First-principles data

Heusler InAu2Ti by PBEsol => volume 17.6 Å³/atom [experimental value: volume = 17.38 Å³/atom (diffraction)]
lanthanum zinc palladium oxide (La2ZnPdO6) (space group No. 148) by PET-OMat-S (machine-learned potential) (remark: without LO-TO splitting) => highest zone-center phonon 590 cm-1
iridium tin telluride (IrSnTe4) (space group No. 12), +1.5% [001] uniaxial strain by PBEsol => volume 27.3 Å³/atom
CsLiZnO2 (space group I-4m2) by r2SCAN => density 5.185 g/cm³, mean distance to the nearest neighbour 2.253 Å, lattice constant a 3.569 Å, lattice constant c 11.93 Å, mean distance from the O site to its 4 nearest neighbours 1.997 Å
tungsten iron cobalt silicide (WFeCoSi) (space group No. 216) by RPA@PBEsol (remark: doubtful: it includes the strain energy of another functional's geometry) => formation energy 0.01 eV/atom
intermetallic LiRhIn2 (space group No. 225) by PBEsol => density of states within about 0.2 eV of the Fermi level 0.367 states/eV per atom, mean Fermi velocity 9.065 10⁵ m/s, shear modulus (Hill average) 42.32 GPa, Young's modulus (Hill average) 111.9 GPa, elastic constant C11 129.7 GPa, elastic constant C12 92.23 GPa
Ba2In2O5 (space group Ima2), +2% biaxial strain in the (001) plane, other dimensions held by r2SCAN => lowest optical phonon at the zone centre (negative if imaginary) 76.65 cm⁻¹
MgCaPH (space group No. 166), (11-20) biaxial strain, ε = +2% by HSE03 => volume 19.1 Å³/atom
ruthenium copper phosphide (RuCuP) (space group No. 216) by PET-OMAD-S (machine-learned potential) => shear modulus (Hill average) 65.91 GPa, Young's modulus (Hill average) 178.2 GPa, elastic constant C11 305.1 GPa, elastic constant C12 148.6 GPa, elastic constant C44 58.78 GPa, Poisson's ratio (Hill average) 0.352
cesium zinc bismuth arsenide (CsZn4BiAs2) (space group No. 123), -2% [001] uniaxial strain by HSE06 => volume 25.6 Å³/atom
Sn3S5Se (space group No. 157), (0001) biaxial strain, ε = +1.5% by HSE06+D3(BJ) (remark: without LO-TO splitting) => highest zone-center phonon 335 cm-1
MgHg2STe2 (space group No. 8) by HSE06 => computed smallest direct gap 0.857 eV, hole mass (harmonic mean over directions) 0.196 m_e
CsSbTe2 (space group R-3m) by r2SCAN => formation energy -0.61 eV/atom
Pd3GeSi2 (space group P4/mmm) by PBEsol (remark: without LO-TO splitting) => highest zone-center phonon 310 cm-1
intermetallic Mg3Hf2 (space group No. 166) by r2SCAN+SOC => volume 22.6 Å³/atom
intermetallic Ti2ZrAl6 (space group No. 191) by r2SCAN => formation energy -0.38 eV/atom
intermetallic La2AgCd3 (space group No. 187) by PBEsol => bulk modulus 57 GPa
intermetallic FeRh2In (space group No. 123), -3% [100] uniaxial strain by N12 => density of states within about 0.2 eV of the Fermi level 0.862 states/eV per atom, mean Fermi velocity 2.322 10⁵ m/s, spin polarisation near the Fermi level -72.06 %, largest spin moment on one atom 3.020 μB, energy relative to the unstrained cell 2.339 meV/atom, uniaxial stress, positive in tension -1.687 GPa
intermetallic MgSnBi2 (space group No. 122) by PET-OMat-S (machine-learned potential) => shear modulus (Hill average) 9.33 GPa, Young's modulus (Hill average) 25.35 GPa, elastic constant C11 35.33 GPa, elastic constant C12 26.99 GPa, elastic constant C13 26.34 GPa, elastic constant C33 38.78 GPa
intermetallic TiCo4Au (space group No. 216) by MACE-MPA-0 (machine-learned potential) => volume 12.7 Å³/atom
WGeSi (space group No. 22) by LAK => volume 14.4 Å³/atom
Sc3CSn (space group No. 221) by rMS-RPBEl => density of states within about 0.4 eV of the Fermi level 0.466 states/eV per atom
intermetallic Pd2CuSn (space group No. 139) by r2SCAN+SOC => volume 15.3 Å³/atom
tungsten titanium carbide (WTi3C4) (space group No. 25) by LDA => volume 10.3 Å³/atom
MgZnP (space group C2/m) by PBEsol+D3(BJ) => formation energy -0.32 eV/atom
Ge2ClF5 (space group I4mm) by PBEsol (remark: without LO-TO splitting) => highest zone-center phonon 578 cm-1
LaIBr2 (space group No. 36), -1% [100] uniaxial strain by HISS => computed smallest direct gap 4.045 eV
CdZnLi2Rb2Se4 (space group No. 21) by SCAN+rVV10 => computed smallest direct gap 2.199 eV
Pb2SiGe3 (space group No. 8), external pressure of 2 GPa by r2SCAN (remark: without LO-TO splitting) => highest zone-center phonon 383 cm-1
nickel gallium phosphide (NiGaP) (space group No. 216) by RPA@r2SCAN => formation energy -0.27 eV/atom
SnGeSi4 (space group No. 119), (001) biaxial strain, ε = -2.25% by LDA => volume 21.5 Å³/atom
Sr3CaS2O2 (space group Cmmm) by r2SCAN+D3(BJ)-ATM => computed band gap 2.63 eV